monoclinic ordered Sr0.5Ca0.5MnO3 (space group P21/m) by r2SCAN+U => largest atomic moment 2.52 μB, magnetisation 0.00 T, lead of parallel spins over the best other order -39 meV per magnetic atom
tetragonal Cu1 S1 Tl1 (space group P4/nmm) by r2SCAN+rVV10 => bulk modulus 37 GPa
trigonal Fe1 K1 O6 Te1 (space group P312) by r2SCAN+rVV10 => formation energy -1.4 eV per atom
tetragonal B3 Cr4 Re2 (space group I4/mcm) by r²SCAN => density 11.10 g/cm³, energy above competing phases 32 meV/atom, cohesive energy 5.55 eV/atom, states at Fermi level 0.69 per eV per atom
rhombohedral Mn6 Sb2 Se3 (space group R3m) by r2SCAN+rVV10 => volume 20 Å³ per atom
trigonal Mn1 S2 Zn1 (space group P3m1) by r2SCAN+rVV10 => formation energy -1.0 eV per atom
hexagonal F3 Rb1 Xe1 (space group P63/mmc) by r²SCAN => volume 26 Å³ per atom
hexagonal Ag3 Bi2 Na1 O6 (space group P-6c2) by r²SCAN => density 7.14 g/cm³, energy above competing phases -6 meV/atom, cohesive energy 3.48 eV/atom
tetragonal La3 N6 Ti2 (space group I4/mmm) by r²SCAN => net magnetic moment 0.0 μB per atom
YAgAl (space group Imm2) by r²SCAN => density 5.76 g/cm³, energy above competing phases -22 meV/atom, cohesive energy 4.00 eV/atom, states at Fermi level 0.46 per eV per atom
LiNi3O4 (space group C2/m) by r2SCAN+U => volume 9 Å³ per atom
Nd2Mg2Ru (space group I4/mmm) by GGA-PBE => volume 26 Å³ per atom
tetragonal Br4 Cu1 Ga1 (space group I-4) by r²SCAN => volume 30 Å³ per atom
monoclinic silver tetrafluoroaurate (space group C2/m) by r²SCAN => volume 15 Å³ per atom [experiment: AgAuF4 (I4/mcm): volume = 15.12 Å³/atom (diffraction)]
Li5MnN4 (space group Pmmn), gap: HSE06 by the Bethe-Salpeter equation (on r2SCAN's bands) => binding energy of the lowest singlet exciton by the Bethe-Salpeter equation 0.787 eV, height of the lowest singlet exciton above the lowest triplet 403.1 meV
rhombohedral Ga1 Ge2 Li4 Ni3 (space group R3m) by a learned potential, on a structure that the potential relaxed and DFT didn't => volume by a learned potential, on a structure that it relaxed and DFT didn't 12.16 Å³ per atom, formation energy by a learned potential, on a structure that it relaxed and DFT didn't -0.379 eV per atom, energy above rivals by a learned potential, on a structure that it relaxed and DFT didn't 27 meV per atom